Within r²SCAN+rVV10, Ag substituting for Sn in strontium tin oxide (Sr₃Sn₂O₇) (space group No. 63) (1 of 8 replaced) is found to have a net μ_spin per cell of 1 μ_B and a maximum local spin moment of 0.355 μ_B.

zirconium niobium nitride (Zr₄NbN₄) (space group No. 87) was studied in HSE06 hybrid DFT, where its D(E) averaged from about 0.4 eV below to about 0.4 eV above E_F equals 0.261 states/eV per atom.

intermetallic LaAg₅ (space group No. 191) was studied in HSE06 hybrid DFT, where its D(E) averaged from about 0.4 eV below to about 0.4 eV above E_F equals 0.498 states/eV per atom.

Within TPSS, hexagonal-diamond germanium is found to have an average volume per atom of 23.7 Å³/atom. Measurements on Ge (Fd-3m) find a volume of 22.63 Å³/atom (298 K, diffraction).

CaYSeS (space group No. 160) was studied in r²SCAN+D3(BJ)-ATM+SOC, where its D(E) averaged from about 0.4 eV below to about 0.4 eV above E_F equals 0.346 states/eV per atom.

The (010) face of calcium lead telluride (CaPb₂Te₃) (space group No. 71) (d_slab = 12.8 Å) was studied in r2SCAN meta-GGA, where its ionization potential (IP) equals 4.68 eV.

the intermetallic RuRh₂Pt (100) surface (space group No. 119) (d_slab = 5.7 Å) was studied in r2SCAN meta-GGA, where its workfunction equals 5.06 eV.

Within r²SCAN+D4, Se substituting for S (site 1 of 3) in silver thioarsenate (Ag₃AsS₄) (space group No. 31) (1 of 16 replaced) is found to have a calculated maximum gap around the Fermi energy of 0.928 eV and a calculated energy gap between occupied and unoccupied states of 0.928 eV.

Within HISS, Sn substituting for Pd in B2 PdAl (x_Sn = 12.5%) is found to have a D(E) averaged from about 0.4 eV below to about 0.4 eV above E_F of 0.179 states/eV per atom.

A sheet of Sn2ZnO3 (space group Pmn21) (1 layer) was studied in HLE16, where its ionization potential (IP) equals 6.46 eV.

Within DFT-LDA, Pt substituting for Si (site 1 of 2) in silica (SiO₂) (space group No. 2) (1 of 12 replaced) is found to have a calculated maximum gap around the Fermi energy of 2.144 eV and a calculated energy gap between occupied and unoccupied states of 0.171 eV. Measurements on undoped SiO2 (phase not stated) find a band gap of 8.95 eV.

NbCoNiAl (space group F-43m) was studied in PBEsol+DMFT, where its maximum dynamically screened moment of a d shell in the paramagnetic state equals 0.478 μ_B, its largest instantaneous d-shell magnetic moment equals 1.720 μ_B and its quasiparticle mass renormalisation equals 1.570.

zirconium titanium tantalum nitride (Zr₃Ti₂TaN₆) (space group No. 12) was studied in DFT (PBEsol), where its D(E) averaged from about 0.4 eV below to about 0.4 eV above E_F equals 0.384 states/eV per atom.

Within DFT-LDA, Hf₇ZrSi₂C₄ (space group No. 8) (remark: doubtful: it includes the strain energy of another functional's geometry) is found to have an E_mix (ref. Zr₄SiC₂ and Hf₄SiC₂, both Cmcm) of 6.828 meV atom⁻¹.

Within DFT-LDA, Hg substituting for Al in beta-Mn-type Mo₃Al₂C (1 of 8 replaced) (remark: doubtful: it includes the strain energy of another functional's geometry) is found to have a substitutional energy of 0.74 eV.

Within PET-MAD-S 1.6+D3(BJ) (machine-learned potential), the (110) face of rubidium sodium rhodium fluoride (Rb₂NaRhF₆) (space group No. 225) (d_slab = 9.0 Å) is found to have a surface energy σ of 0.68 J/m^2.

I substituting for Se (site 1 of 3) in BaYBSe₄ (space group No. 11) (1 of 16 replaced) was studied in r²SCAN+D3(BJ)-ATM, where its substitutional energy equals 0.72 eV.

the intermetallic Sr₅Ca₂ (100) surface (space group No. 15) (d_slab = 9.1 Å) was studied in r2SCAN meta-GGA (remark: doubtful), where its D(E) averaged from about 0.2 eV below to about 0.2 eV above E_F equals 1.432 states/eV per atom.

Zr4RuAlC2 (space group P-6m2) was studied in AM05, where its D(E) averaged from about 0.4 eV below to about 0.4 eV above E_F equals 0.567 states/eV per atom.

Within DFT (PBEsol), TiRhP (space group P-62m) is found to have an E_f of -1.21 eV per atom.

Au substituting for Cu in intermetallic TiCuAl (space group No. 107) (1 of 9 replaced) was studied in r2SCAN meta-GGA, where its substitutional energy equals -0.39 eV.

strontium gold oxide (SrAuO₂) (space group No. 166) was studied in r²SCAN+D3(BJ)-ATM, where its calculated band gap E_g equals 0.00 eV.

Within HSE06 hybrid DFT, Cd5BeS3Te3 (space group Cm) is found to have a calculated band gap E_g of 1.66 eV.

Within r2SCAN meta-GGA, Sc2Ir6B (space group Fm-3m) is found to have an average volume per atom of 14.3 Å³/atom.

The (100) face of nickel tantalum oxide (NiTaO₄) (space group No. 109) (d_slab = 9.8 Å) was studied in PBEsol+U (remark: doubtful: it includes the strain energy of another functional's geometry), where its surface energy σ equals 0.94 J/m^2.

the MnSe₂O₅ (001) surface (space group No. 15) (d_slab = 5.1 Å) was studied in r²SCAN+rVV10, where its electron affinity χ equals 2.72 eV.

Within DFT (PBEsol), the intermetallic CoPt₂Cu (101̄0) surface (space group No. 166) (d_slab = 7.8 Å) is found to have a workfunction of 5.18 eV.

Within SOGGA, a slab model of the (0001) surface of intermetallic Pd₃Cu (thickness ≈ 9 Å, Mn substituted for the outermost Cu) (remark: doubtful) is found to have a D(E) averaged from about 0.2 eV below to about 0.2 eV above E_F of 1.053 states/eV per atom.

Within MS0, the (010) face of scandium gallium telluride (Sc₂GaTe) (space group No. 63) (d_slab = 11.0 Å) (remark: doubtful: it includes the strain energy of another functional's geometry) is found to have a surface energy σ of 0.17 J/m^2.

A (100) film of CoSn2 (about 13 Å thick, with Zr for the outermost Sn) was studied in DFT (PBEsol), where its average nearest-neighbor distance ⟨d_NN⟩ equals 2.517 angstrom, its separation of the outermost nuclei along the surface normal equals 11.36 angstrom and its substituent–host nearest-neighbor distance in the film equals 2.373 angstrom.

Within HSE12, a free-standing 2D crystal of indium(III) sulfide (In₂S₃) is found to have an ionization potential (IP) of 7.67 eV.

Within r2SCAN meta-GGA, zirconium tantalum tungsten silicide (Zr₂TaWSi₂) (space group No. 31) is found to have an average volume per atom of 17.4 Å³/atom.